Calculations on a 2D slab of MoS2 (biaxial in-plane strain ε = -2.4%) with RPBE (remark: doubtful) yield an effective mass of electrons of 0.80 m_0.
With PW91, we obtain for β-Sn (biaxially strained by +1% in the (001) plane) a volume per atom of 29 Å3/atom. When unstrained Sn (I41/amd) is measured, the volume is 27.06 Å³/atom (298 K, diffraction).
With MS2, we obtain for PtRh in P4/mmm a volume per atom of 14 Å3/atom.
With PBE, we obtain for Re4S5Se3 in P3m1 (remark: doubtful: it includes the strain energy of another functional's geometry) a formation energy from the elements of -0.2 eV per atom.
Calculations on O3SiZn in R32 with SevenNet-l3i5 (machine-learned potential) yield an elastic stiffness constant C44 of 75.37 GPa, an isotropic Poisson ratio (VRH) of 0.343, a longitudinal acoustic velocity (polycrystalline average) of 7.627 km/s, a transverse elastic wave velocity in the polycrystal of 3.727 km/s and a θD from elastic constants of 594.5 K.
Calculations on Al5BN8Y2 in P3m1 with HSE06 yield a calculated E_gap of 2.6 eV.
Calculations on WPN3 in Amm2 (+2% biaxial strain in the (010) plane, other dimensions held) with PET-OMAD-S (machine-learned potential) yield a strain energy Es of 17.01 meV atom⁻¹ and a direction-averaged in-plane stress σip (positive for tension) of 9.856 GPa.
With LDA, we obtain for ordered AlAs0.5Sb0.5 in P3m1 an effective mass of electrons of 0.11 m_0.
With PBE, we obtain for HfMnO6Sr2 in P4/mmm (remark: not the ground state; doubtful) an electronic DOS in a window of about ±0.2 eV centered on the Fermi energy of 0.134 states/eV per atom and a degree of spin polarisation around EF of 89.09 %.
Calculations on CN2Ta2Ti in Pm with MACE-MPA-0 (machine-learned potential) yield a Voigt–Reuss–Hill shear modulus of 90.46 GPa, an E_VRH of 241.6 GPa, an isotropic Poisson ratio (VRH) of 0.335, a longitudinal acoustic velocity (polycrystalline average) of 5.773 km/s, a transverse elastic wave velocity in the polycrystal of 2.874 km/s and a θD from elastic constants of 427.0 K.
Calculations on GeO5W in Pmma (+0.5% strain applied along the [100] axis) with LDA yield a strain energy Es of 0.250 meV atom⁻¹ and a uniaxial stress (tension positive) of 1.501 GPa.
With BLYP, we obtain for TiSi2TaC4 in P3m1 (remark: doubtful: it includes the strain energy of another functional's geometry) a formation energy from the elements of -0.2 eV per atom.
Calculations on cubic NSc (at 10 GPa) with r²SCAN yield a volume per atom of 11 Å3/atom. Measurements on NSc (Fm-3m) at ambient pressure find a volume of 10.94 Å³/atom (diffraction).
Calculations on ordered MoSe0.5Te1.5 in P3m1 ((0001) biaxial strain, ε∥ = +1.5%, ε⊥ = 0) with PBE+D3(BJ) (remark: doubtful) yield an effective mass of electrons of 0.53 m_0.
With PBE, we obtain for PbSnO3 in R3c a calculated min. direct gap of 1.761 eV. Measurements on PbSnO3 (Fd-3m) find a band gap of 2.8 eV (powder, UV-vis diffuse reflectance).
Calculations on AlLuO3 in P3m1 with WC yield a calculated min. direct gap of 2.634 eV.
With GFN1-xTB (tight binding), we obtain for ordered Si2.5Sn0.5C2 in R3m (at 20 GPa) a calculated E_gap of 0.0 eV.
With SCAN, we obtain for ordered InP0.5As0.5 in Pmn2_1 a formation energy from the elements of -0.3 eV per atom.
Calculations on PtRu2 in P-3m1 with vdW-DF-cx yield an electronic DOS in a window of about ±0.2 eV centered on the Fermi energy of 1.059 states/eV per atom and an average band velocity magnitude at EF of 5.118 10⁵ m/s.
Calculations on AlLi4O6Ta in Amm2 (biaxially strained by -1.5% in the (100) plane) with PBEsol yield a volume per atom of 10 Å3/atom.
Calculations on FeNiPt2 in P4/mmm with LDA yield an electronic DOS in a window of about ±0.2 eV centered on the Fermi energy of 0.922 states/eV per atom, a degree of spin polarisation around EF of -54.29 % and a maximum site-projected spin moment of 3.171 μB.
With HSE06, we obtain for GaAl6P7 in R3m a calculated min. direct gap of 3.119 eV.
Calculations on 2H-WSe2 in P63/mmc (+3.6% biaxial strain in the (0001) plane) with LDA yield a volume per atom of 21 Å3/atom. When unstrained WSe2 (P63/mmc) is measured, the volume is 20.26 Å³/atom (diffraction).
With GW (G₀W₀@PBE), we obtain for ordered Al0.75In0.25As in P-43m a calculated E_gap of 2.0 eV.